Simulation summary

Within MACE-MPA-0 (machine-learned potential), B20 manganese monosilicide [P2_13] is found to have a shear modulus (VRH average) of 120.1 GPa, a VRH-averaged elastic modulus E of 290.9 GPa, an elastic constant C11 of 334.8 GPa, an elastic constant C12 of 84.89 GPa, an elastic constant C44 of 116.9 GPa and a VRH Poisson's ratio of 0.212. Experimentally, it has a C11 of 320.6 GPa (single crystal, 6.5 K, ultrasonic pulse-echo), a C12 of 85.23 GPa (single crystal, 6.5 K, ultrasonic pulse-echo) and a C44 of 121.5 GPa (cubic B20, single crystal, 300 K, resonant ultrasound spectroscopy).

Mo4ZrS10 [P-3m1] was studied in PBEsol+DMFT, where its maximum long-time d-shell magnetic moment in the paramagnetic phase equals 0.084 μB, its largest instantaneous d-electron local moment equals 1.794 μB and its ratio of the quasiparticle effective mass to the band mass equals 1.097.

Within r²SCAN, trigonal Co3AuAl4 [P3m1] is found to have a magnetization M of 0.60 μB per atom.

C3H9ClSi [P21/m] (+2% biaxial strain in the (100) plane) was studied in optB88-vdW, where its calculated energy band gap equals 5.86 eV.